Simulation summary

We ran PBE+U+D3(BJ) on ordered Zr0.75Ti0.25Se2 [Pmm2] (remark: doubtful: it relaxed to a cell whose proportions differ from the given one's by over 8%) and found that its volume is 25.2 Å³/atom. When CaHgOS [P63mc] (+0.8% biaxial strain in the (0001) plane) is calculated with DFT-r2SCAN (remark: without LO-TO splitting), the highest phonon wavenumber at q = 0 (without LO–TO splitting) is 523 1/cm. We ran DFT-PBEsol on Cd5S3Se2 [R3m] (-1.5% biaxial strain in the (11-20) plane) and found that its reciprocal of the direction-averaged inverse hole effective mass is 0.228 m₀, its E_strained − E_unstrained is 2.725 meV per atom and its mean in-plane normal stress in the tension-positive convention is -1.089 GPa. When MnFeCo3Ni3 [R-3m] is calculated with DFT (LDA), the density of states N(E) averaged over approximately E_F ± 0.2 eV is 1.347 states/eV per atom, the spin polarization ratio near the Fermi energy is 0.36 % and the largest local magnetic moment (spin contribution) is 2.550 μB. In the lab, unstrained GaP (zincblende, F-43m) shows an electron mass of 0.35 m_e. We ran r2SCAN+D4 on wurtzite GaP [P63mc] (+2.4% uniaxial strain along [11-20], other dimensions held) (remark: doubtful) and found that its effective mass of electrons is 0.33 m₀. We ran DFT-PBE on wurtzite BN (+2.4% biaxial strain in the (0001) plane, other dimensions held) and found that its lowest q = 0 optical phonon frequency ν_opt (minus sign if imaginary) is 468.7 1/cm. When Ga3AlAs4 [P3m1] (+0.75% uniaxial strain along [0001]) is calculated with MACE-MPA-0+D3(BJ) (machine-learned potential) (remark: without LO-TO splitting), the highest phonon wavenumber at q = 0 (without LO–TO splitting) is 343 1/cm. We ran DFT-PBE on CSi9 [I-4] and found that its computed minimum direct energy gap is 1.113 eV. We ran DFT-PBEsol on GeSi5C6 [P3m1] and found that its effective mass of electrons is 0.43 m₀. When CuCaP [P-62m] is calculated with PET-OMAD-S+D3(BJ) (machine-learned potential), the formation energy from the elements is -0.86 eV/atom. Measurements on Ti6BSi2 (P-62m) find a volume of 14.86 Å³/atom (diffraction). When Ti6BSi2 [P-62m] is calculated with DFT-r2SCAN, the volume is 14.6 Å³/atom. We ran DFT-r2SCAN on Pb2ZrTiO6 [R3m] (-0.5% biaxial strain in the (0001) plane) and found that its ε_⊥ (normal to the (0001) plane) is 0.359 %. When LiC [Immm] (+1.5% biaxial strain in the (001) plane) is calculated with PBE+D3(BJ), the lowest q = 0 optical phonon frequency ν_opt (minus sign if imaginary) is 301.1 1/cm. We ran DFT-PBEsol on Ta2NbCo9 [P-3m1] (at 2.5 GPa) and found that its volume is 11.4 Å³/atom. When ordered Ge0.3Si0.7 [Cm] (-1.2% uniaxial strain along [100]) is calculated with PET-OMAD-S (machine-learned potential), the volume is 20.6 Å³/atom. We ran PET-OMat-S (machine-learned potential) on ordered Si0.5Ge2.5N4 [Pm] (+1.5% biaxial strain in the (001) plane) and found that its volume is 12.6 Å³/atom.